Computed values

Crystal; Space group; Case; lab value; Method; Remark; Result
tungsten disulfide; No. 194; -; -; r2SCAN+D3(BJ); -; lowest optical phonon frequency at Γ (imaginary shown as negative) 25.70 cm-1
gadolinia; No. 115; -; Gd2O3 (Ia-3): highest zone-centre phonon = 569 cm⁻¹ (powder, Raman); DFT-PBEsol; without LO-TO splitting; ω_max(Γ) 557 cm-1
Sr2Co2O5; P4/mmm; no spin; -; DFT-PBEsol; -; "DOS near E_F (about ±0.2 eV) 1.660 states/eV per atom; relative energy (reference: run with ferromagnetic initial moments) 507.7 meV per Co atom"
HfTiGe2; R-3m; -; -; PET-OMAD-S (machine-learned potential); -; "elastic tensor component C44 90.93 GPa; Poisson's ratio from the Hill-averaged bulk and shear moduli 0.302; polycrystalline longitudinal sound velocity 4.645 km s⁻¹; transverse sound velocity v_t of the polycrystalline aggregate 2.473 km s⁻¹; elastic Debye temperature θ_D 314.0 K"
TiZrMoN3; No. 156; -; -; DFT-PBEsol; -; cell volume per atom 10 Å^3/atom
diamond-cubic Ge; Fd-3m; -; shear modulus = 56.4 GPa (treated as isotropic solid), Young's modulus = 130 GPa, C11 = 128.53 GPa (single crystal, 293 K, high purity), C12 = 48.3 GPa (single crystal, 298 K), C44 = 67.1 GPa (at room temperature, by ultrasonic waves, on a single crystal); DFT-r2SCAN; -; "Hill shear modulus 55.11 GPa; isotropic Young's modulus in the Voigt–Reuss–Hill (VRH) scheme 132.1 GPa; elastic tensor component C11 127.5 GPa; elastic tensor component C12 45.75 GPa; elastic tensor component C44 67.34 GPa"
Ba2InNbO6; P4/mmm; -; -; DFT-PBEsol; -; lowest optical phonon frequency at Γ (imaginary shown as negative) -210.0 cm-1
fluorite CdF2; Fm-3m; -3% uniaxial strain along [110]; unstrained CdF2 (Fm-3m): band gap = 8.0 eV (approximate); GW (G0W0 from PBE); -; computed electronic band gap 5.4 eV
anatase titanium dioxide; No. 141; +2.4% uniaxial strain along [001]; -; PET-MAD-S 1.6 (machine-learned potential); -; lowest optical phonon frequency at Γ (imaginary shown as negative) 123.2 cm-1
TiZr2HfS8; No. 25; -; -; DFT-PBEsol; -; magnetization M 0.0 μB/atom
NiMnBa2O6; No. 123; -; -; DFT-PBEsol; -; "DOS near E_F (about ±0.2 eV) 0.943 states/eV per atom; spin polarisation near the Fermi level 2.22 %; maximum local spin moment 2.287 μ_B"
WZrTe8; No. 89; +1.2% biaxial strain in the (001) plane; -; DFT-PBEsol; -; "E_strain 2.455 meV/atom; average in-plane stress (σ_xx + σ_yy)/2 (tensile > 0) 1.153 GPa"
Ni4MnCo2Fe; No. 115; -; -; r2SCAN+rVV10; -; magnetization M 1.5 μB/atom
Ru3TiO8; No. 12; -2% uniaxial strain along [001]; -; optB88-vdW; -; cell volume per atom 11 Å^3/atom
Li4TeO5; P-1; -; a = 5.098, b = 5.175, c = 7.749 Å (on the paper's own axes); DFT-PBEsol; -; "cell length a 5.111 angstrom; cell length b 5.167 angstrom; length of lattice vector c 7.766 angstrom; density 4.268 g/cm^3; average nearest-neighbor distance ⟨d_NN⟩ 1.975 angstrom; shortest Li–neighbor distance in the first coordination shell 2.019 angstrom"
TiS2; P-3m1; +1% biaxial strain in the (0001) plane; -; GFN1-xTB (tight binding); doubtful: it relaxed to a cell whose proportions differ from the given one's by over 8%; lowest optical phonon frequency at Γ (imaginary shown as negative) 222.2 cm-1
ordered Sc0.5In0.5N; No. 166; at 4 GPa; -; revPBE; -; computed electronic band gap 1.9 eV
eta-Sn4Au; No. 68; +0.5% biaxial strain in the (001) plane; -; DFT-r2SCAN; -; "d_max from Sn to its first coordination shell 3.077 angstrom; perpendicular strain ε_⊥ along the (001) normal -0.428 %"
strontium digallide; No. 191; -; -; MACE-MPA-0 (machine-learned potential); -; bulk modulus B 42 GPa
ordered W0.5Mo0.5O3; No. 6; +1.2% uniaxial strain along [010]; -; PBE0@PBE; -; computed electronic band gap 3.6 eV
nickel(II) fluoride; -; two-dimensional (2D) nanosheet; -; DFT-PBE; -; magnetization M 0.7 μB/atom
Al2AsBi; No. 156; -; -; DFT-PBE; -; lowest optical phonon frequency at Γ (imaginary shown as negative) 44.20 cm-1
Ti2AlCuO6; No. 146; -1% uniaxial strain along [1-100]; -; DFT-PBE; without LO-TO splitting; ω_max(Γ) 695 cm-1
ZrLi8O6; No. 148; -; -; MACE-MPA-0 (machine-learned potential); -; cell volume per atom 9 Å^3/atom